Crystal & Symmetry & Case & Functional & Calculated lowest direct bandgap [eV] & measured \\
\hline
rock salt potassium chloride & - & - & GW (G0W0@PBE) & 7.867 & band gap = 8.7 eV \\
Pt$_{4}$SeS$_{7}$ & - & 2D slab & HSE06@PBE & 2.704 & - \\
In$_{5}$AlP$_{5}$As & P3m1 & - & PBEsol & 0.458 & - \\
SiSn & P63mc & - & HSE06 & 0.701 & - \\
Al$_{8}$P$_{7}$As & R3 & - & HSE06@PBE & 1.614 & - \\
tetragonal ZrOS & P4/nmm & - & PBE0 & 2.236 & - \\
Mo$_{2}$S$_{3}$Se & P3m1 & +3% strain along [1$\bar{1}$00], no Poisson relaxation & PBE & 1.129 & - \\
tausonite (strontium titanate) & - & +2.4% uniaxial deformation along [111] & PBEsol & 2.055 & unstrained SrTiO3 (perovskite, Pm-3m): smallest direct gap = 3.75 eV (ellipsometry) \\